Ca3(BH4)3(BO3) (Cmc21): theory against experiment

### Volume
| source | value | notes |
|---|---|---|
| r2SCAN | 9.54 Å³/atom | calculated |
| experiment | 9.69 Å³/atom | 298 K, diffraction |